With Quantum ESPRESSO (PBE, charged gate), we obtain for Cl|Si3|NC at −2% strain with 25×10¹² electrons per cm² a Stark contribution to the band-gap shift of -9 meV, an applied gate voltage of 1.68 V and a SiO₂-equivalent thickness of the total gate capacitance of 1.48 nm. With r2SCAN meta-GGA, we obtain for YNi (110) (space group Pm$\bar{3}$m, no. 221) (spin-restricted) an E$_{surf}$ of 1.2 J m⁻². With r2SCAN meta-GGA, we obtain for BaCaSiSeS$_{3}$ (space group Pnma, no. 62) an E$_{form}$ of -1.8 eV/atom. With r2SCAN+U, we obtain for Sr$_{2}$NiMnO$_{6}$ (space group Fm$\bar{3}$m, no. 225) a net magnetization of 0.3 μB/atom. With r2SCAN+rVV10, we obtain for RhF$_{3}$ (01$\bar{1}$2) (space group R$\bar{3}$c, no. 167) an ionization potential (IP) of 7.8 eV. Experiment gives WB2 (P6/mmm) a volume of 8.03 Å³/atom (diffraction). Calculations on ReB2-type WB2 (space group P63/mmc) with r2SCAN meta-GGA yield an average volume per atom of 10 Å^3/atom. With r2SCAN+rVV10, we obtain for K$_{3}$Al$_{2}$As$_{3}$ (space group F$\bar{4}$3m, no. 216) a net magnetization of 0.1 μB/atom. With DFT-LDA, we obtain for TiGeSe (space group P4/nmm) (compare: mixture) a DFT-LDA atomic volume of 16.11 Å^3/atom and a LDA formation energy of -0.892 eV/atom. With r2SCAN meta-GGA, we obtain for NaTaO$_{2}$ (space group P6$_{3}$/mmc, no. 194) a ρ$_{calc}$ of 9.05 g/cm^3, an energy relative to the most stable decomposition products of 17 meV per atom and an atomization energy per atom of 6.12 eV/atom. Calculations on SrGa$_{2}$B$_{2}$O$_{7}$ (space group Cmcm, no. 63) with r2SCAN meta-GGA yield a ρ$_{calc}$ of 4.28 g/cm^3, an energy relative to the most stable decomposition products of 5 meV per atom and an atomization energy per atom of 5.88 eV/atom. With derived from our DFT code (HSE06), and from the study of self-trapping (r2SCAN, with the carrier's self-interaction removed), we obtain for scheelite-type KTcO4 (space group I41/a) a calculated band gap minus the self-trapped hole level depth of 2.64 eV. With learned potential, on a structure that it relaxed and DFT didn't, we obtain for B2 TiZn (110) an E$_{ads}$(Cl) (MLIP relaxation and energy) of -2.33 eV, an OH adsorption energy from relaxation with a machine-learned potential of -1.98 eV and a ΔE$_{ads}$(Cl) − ΔE$_{ads}$(OH) (MLIP energies, MLIP-relaxed geometry) of -0.35 eV. With DFT (PBE), we obtain for Ir Σ5(210) with Be and Zr a work per unit area to separate the interface into two free surfaces of 4.88 J m⁻², a segregation energy E$_{seg}$ of -1.50 eV per solute, a grain boundary embrittling potency of -0.260 eV per solute and a segregation energy ΔE$_{seg}$ for the least favourably bound solute atom of -1.68 eV. With rev-vdW-DF2, we obtain for SrAuI (space group R$\bar{3}$m, no. 166) a ρ$_{calc}$ of 6.44 g/cm^3 and a D(E$_{F}$) of 0.25 per eV per atom. In experiments on Ca2InN (phase not stated), the band gap is 0 eV (a metal, no gap). With r2SCAN+rVV10, we obtain for Ca$_{2}$InN (space group P6$_{3}$/mmc, no. 194) a calculated band gap of 0.0 eV. Calculations on CaDySi (space group Pnma, no. 62) with r2SCAN meta-GGA (remark: 4f moments left out; the magnetic order is undecided) yield a max. atomic moment of 0.25 μ_B, a volume magnetization μ$_{0M}$ of 0.14 T and a spin polarization ratio at the Fermi energy (absolute value) of 95 %. Calculations on Nd$_{3}$Tm$_{4}$Mg$_{13}$ (space group P4mm, no. 99) with r2SCAN meta-GGA yield a ρ$_{calc}$ of 4.56 g/cm^3. Calculations on Ir2PdPt2 (space group I4/mmm) with r2SCAN meta-GGA yield an average volume per atom of 15 Å^3/atom. With r2SCAN meta-GGA, we obtain for KBr2F (space group P-6m2) a ρ$_{calc}$ of 2.87 g/cm^3 and an energy relative to the most stable decomposition products of 26 meV per atom. With r2SCAN+rVV10, we obtain for CsMgPt$_{5}$Bi$_{2}$ (space group P4/mmm, no. 123) a ρ$_{calc}$ of 12.52 g/cm^3, an energy relative to the most stable decomposition products of -6 meV per atom, an atomization energy per atom of 4.73 eV/atom and a D(E$_{F}$) of 0.49 per eV per atom. With DFT (PBE), we obtain for ReIr (space group Pmma, no. 51) a net magnetization of 0.0 μB/atom. Calculations on O3-NaScO2 (space group R-3m) with r2SCAN meta-GGA yield a ρ$_{calc}$ of 3.56 g/cm^3, an energy relative to the most stable decomposition products of -195 meV per atom and an atomization energy per atom of 5.81 eV/atom. Calculations on Ba$_{3}$Sc$_{4}$Sn$_{4}$ (space group I4/mmm, no. 139) with r2SCAN meta-GGA yield an average volume per atom of 33 Å^3/atom. Calculations on the (101) surface of Ba2ZnN2 (space group I4/mmm) with HSE06, with the vacuum from r2SCAN+rVV10 yield an ionisation energy calculated with HSE06 of 1.93 eV and a depth of the HSE06 conduction band minimum below the vacuum level of 0.69 eV. Calculations on GdNbB$_{4}$ (space group P6/mmm, no. 191) with r2SCAN meta-GGA yield an elongation of the equilibrium morphology of 1, a flatness of the minimum-surface-energy crystal shape of 1.17, a ⟨γ⟩_Wulff of 2.41 J m⁻² and an energy of formation of a 5 nm nanocrystal of -0.540 eV/atom. With r2SCAN meta-GGA, we obtain for Zr$_{4}$Ir$_{4}$Sb$_{4}$O (space group Cmm2, no. 35) (spin-restricted) an average volume per atom of 20 Å^3/atom. Calculations on IrB (space group Cmcm, no. 63) with r2SCAN meta-GGA yield a net magnetization of 0.0 μB/atom. Calculations on Chevrel-phase LaMo$_{6}$Se$_{8}$ with r2SCAN meta-GGA yield an average volume per atom of 21 Å^3/atom. Calculations on MgPt$_{3}$O$_{6}$ (space group Cmmm, no. 65) with r2SCAN meta-GGA yield a net magnetization of 0.0 μB/atom. With r2SCAN meta-GGA, we obtain for La$_{3}$CuGaS$_{7}$ (20$\bar{2}$1) (space group P6$_{3}$, no. 173) an E$_{surf}$ of 0.6 J m⁻². With our DFT code (PBEsol), we obtain for Cu: the Cu(111) surface with 1 Cu, 2 O and 1 S added, structure 4197ae a net change in energy since the start of -0.84 eV. With our DFT code (r2SCAN), we obtain for 4H-SiC, doped with 10^20 cm⁻³ Al, grown at 1525 °C with anion share 1 a log10 p (cm^-3) of 19.40, an acceptor level E$_{A}$ of 0.160 eV and a dopant chemical potential relative to saturation of 0.0264 eV.